Simulation summary

formula	symmetry	case	theory	remark	enthalpy of formation [eV atom⁻¹]	lab value
Pt2S6Sn	C2/m	2D form, number of layers: 1	r2SCAN+D3(BJ)	-	-0.47	-
ordered Al0.5In0.5P0.5As0.5	I212121	-	PET-OMAD-S+D3(BJ) (machine-learned potential)	-	-0.29	-
BiSbSe3	R3m	sheet, 1 layer	PBE+D3(BJ)	-	-0.26	-
Sr2MgWO6	I4/m	-	DFT (r2SCAN)	-	-3.05	-
NbSnPtSe6	-	sheet	DFT-PBEsol	-	-0.45	-
IrRuSi2	P4/mmm	-	PET-OMAD-S (machine-learned potential)	-	-0.55	-
ordered K0.5Na0.5Ta0.5Nb0.5O3	F-43m	-	DFT-PBE	-	-2.57	-
ordered Ta0.5Nb0.5O2	Pmmm	-	DFT-PBEsol	-	-2.63	-
HfZr3Al12	Amm2	-	SCAN	doubtful: it includes the strain energy of another functional's geometry	-0.50	-
YScInN3	P3m1	-	DFT (r2SCAN)	doubtful: it includes the strain energy of another functional's geometry	-1.32	-
Ti2TaPd3SiGe2	Pm	-	LAK	doubtful: it includes the strain energy of another functional's geometry	-0.52	-
PS3Sn	R-3	-	PBE+D2	doubtful: it includes the strain energy of another functional's geometry	-0.40	-
Ga4Al2N3P3	P3m1	-	PET-OMat-S (machine-learned potential)	-	-0.45	-
LaTe3	Cmcm	-	MACE-MPA-0 (machine-learned potential)	doubtful: it includes the strain energy of another functional's geometry	-1.11	-
Br2ClCsPb	P4/mmm	-	DFT-PBEsol	-	-1.44	-
Ge2O6PbSr	P4/mmm	-	DFT-PBE	doubtful: it includes the strain energy of another functional's geometry	-1.71	-
ordered Mg0.5Cd0.5In2O4	F-43m	-	DFT (r2SCAN)	-	-1.91	-
ordered Ta1.5Nb0.5O5	P1	-	MACE-MPA-0 (machine-learned potential)	-	-2.95	-
AlGaN6Sc4	Cmmm	-	DFT-PBEsol	-	-1.57	-
In2Si2O7	C2/m	-	DFT (r2SCAN)	doubtful: it includes the strain energy of another functional's geometry	-2.54	-
Nb2O9Sr3Ta	P-3m1	-	MACE-MPA-0 (machine-learned potential)	-	-2.96	-
F4NaY	R-3m	-	rev-vdW-DF2	doubtful: it includes the strain energy of another functional's geometry	-3.76	F4NaY (alloy, P-6): formation enthalpy = -2311 kJ/mol, or -3.992 eV/atom (298 K, oxide melt solution calorimetry)
Ta2C	P-31m	-	DFT-PBE	-	-0.61	Ta2C (P-3m1): formation enthalpy = -47.2 kcal/mol, or -0.682 eV/atom (298 K)
Al6As4PSb	C222	-	DFT-PBEsol	-	-0.38	-
MoNb2S10W2	Cm	-	r2SCAN+D3(BJ)	-	-1.12	-
Mo2Si6W	C222	-	DFT-PBE	doubtful: it includes the strain energy of another functional's geometry	-0.36	-
tetragonal AuCsI3 perovskite	-	-	DFT (r2SCAN)	doubtful: it includes the strain energy of another functional's geometry	-0.98	-
Ga2In2AsSb3	Cm	-	PET-OMat-S (machine-learned potential)	-	-0.15	-
ordered Si0.625Ge0.375	P1	-	rVV10	doubtful: it includes the strain energy of another functional's geometry	0.20	-
quartz-type GeO2	-	-	DFT (LDA)	doubtful: it includes the strain energy of another functional's geometry	-1.84	formation enthalpy = -550 kJ/mol (298 K, thermochemical tables)
CuPd3Si2Zr3	P-62m	-	DFT-PBEsol	-	-0.87	-
CoFeNiPt	Cm	-	DFT-PBEsol	-	-0.06	-